Q: What does TASK give for Hg2Pb2SSeTe2 [Cmm2]?
A: The hole mass (harmonic mean over directions) is 0.635 m_e.

Q: What does rVV10 give for ReMo2S5Te [Cm]?
A: The bulk modulus is 49 GPa.

Task: estimate the mBJ result for HfPt2O6 [P-31m] (remark: doubtful).
Answer: hole mass (harmonic mean over directions) 2.938 m_e

Q: What does MACE-MPA-0 (machine-learned potential) give for WPtNi [I4mm]?
A: The volume is 14 Å³/atom.

Q: What does r2SCAN give for NbMoSi4C6 [Pmm2]?
A: The lowest optical phonon at the zone centre (negative if imaginary) is 68.40 cm⁻¹.

Task: estimate the HSE06 result for Ba2LaO3F [P4/nmm].
Answer: mean electron mass 0.58 m_e

Task: estimate the r2SCAN result for ζ′-Au5Sn (+0.75% uniaxial strain along [0001]) (remark: doubtful: the k-mesh, or the interpolation on it, may be too coarse).
Answer: energy relative to the unstrained cell 0.282 meV/atom and uniaxial stress, positive in tension 0.719 GPa

Task: estimate the r2SCAN result for 9R Cu.
Answer: phonon-limited resistivity at 300 K 2 μΩ cm
When Cu (fcc, Fm-3m) is measured, the resistivity is 1.7 μΩ cm (298 K).

Task: estimate the PBEsol+D3(BJ) result for SrS3 [Aea2].
Answer: lowest optical phonon at the zone centre (negative if imaginary) 55.09 cm⁻¹

Task: estimate the r2SCAN result for GaP [P6_3/mmc].
Answer: density 4.944 g/cm³, mean distance to the nearest neighbour 2.567 Å, lattice constant a 3.595 Å, lattice constant c 6.042 Å and shortest distance from Ga to another atom 2.567 Å
Experiment gives GaP (cubic -43m, F-43m) a density of 4130 kg/m³, or 4.13 g/cm³.

Task: estimate the r²SCANh result for Li2O [Fm-3m] (+0.8% biaxial strain in the (110) plane).
Answer: computed band gap 6.5 eV
Measurements on unstrained Li2O (Fm-3m) find a band gap of 8.0 eV (single crystal).

Task: estimate the PBEsol result for T′-La2CuO4 [I4/mmm] (-1.5% biaxial strain in the (100) plane).
Answer: volume 14 Å³/atom
Experiment gives unstrained La2CuO4 (Cmce) a volume of 13.58 Å³/atom (diffraction).

Q: What does r2SCAN give for CrP [I41md] (on the lattice of VP)?
A: The net moment is 0.5 μB/atom.

Task: estimate the GFN1-xTB (tight binding) result for Al4Ga4P3As4Sb [Pm].
Answer: longitudinal speed of sound in a polycrystal 5.091 km/s, transverse speed of sound in a polycrystal 2.740 km/s and elastic Debye temperature 320.9 K

Task: estimate the PBEsol result for B5N4As [I-4m2].
Answer: lowest optical phonon at the zone centre (negative if imaginary) 196.8 cm⁻¹

Task: estimate the MACE-MPA-0 (machine-learned potential) result for Mg2HfZr7Zn2 [I4mm] (+1% uniaxial strain along [001]) (remark: without LO-TO splitting).
Answer: top optical phonon 228 cm-1

Q: What does HSE06 give for CsHO [Cmc2_1] (+3% biaxial strain in the (001) plane, other dimensions held) (remark: doubtful: the cell isn't fully relaxed)?
A: The lowest optical phonon at the zone centre (negative if imaginary) is 39.72 cm⁻¹.

Task: estimate the PBEsol result for SrCdO2 [Pnma] (on the lattice of SrZnO2).
Answer: lowest optical phonon at the zone centre (negative if imaginary) 65.64 cm⁻¹

Task: estimate the r²SCAN+SOC result for TaTi2Mo9 [Immm].
Answer: volume 16 Å³/atom

Q: What does LDA give for Na3Tl2InO6 [C2/m]?
A: The hole mass (harmonic mean over directions) is 1.250 m_e.

Task: estimate the r²SCAN+D3(BJ) result for YBiO2I2 [P4mm] (+1% biaxial strain in the (001) plane).
Answer: volume 24 Å³/atom

Q: What does r2SCAN give for K2BaTa2O7 [I4/mmm] (on the lattice of K2SrTa2O7)?
A: The mean distance to the nearest neighbour is 2.136 Å and the mean distance from the Ba site to its 12 nearest neighbours is 2.823 Å.

Task: estimate the r2SCAN result for Ca2Pt3Sn [R-3m].
Answer: volume 20 Å³/atom

Q: What does r2SCAN give for Cu2Sn3 [P-3m1]?
A: The lowest optical phonon at the zone centre (negative if imaginary) is 57.07 cm⁻¹.